Computed values

formula	symmetry	system	functional	calculated band gap [eV]	lab value
NbRh3	Pm-3m	-1.5% biaxial strain in the (110) plane	DFT-r2SCAN	0.00	-
iridium diboride (IrB2)	No. 59	-	DFT (LDA)	0.00	-
ordered Ga0.4Al0.6P0.2Sb0.8	No. 160	-	B3LYP	0.87	-
PbBrI	No. 11	-1% biaxial strain in the (100) plane	r2SCAN+rVV10	2.81	-
CuBS2	I-42d	+3% biaxial strain in the (110) plane, other dimensions held	GW (G₀W₀@HSE06)	2.94	unstrained CuBS2 (I-42d): band gap 3.61 eV (powder, UV-Vis diffuse reflectance)
ordered TiPtSn0.5Si0.5	No. 115	-	PBEsol+DMFT	0.80	-
CsCdGaCl6	No. 149	-	r2SCAN+SOC	4.20	-
Cd2Al2S2Se3	P-3m1	on the lattice of Mg2Al2S2Se3	HSEsol	1.30	-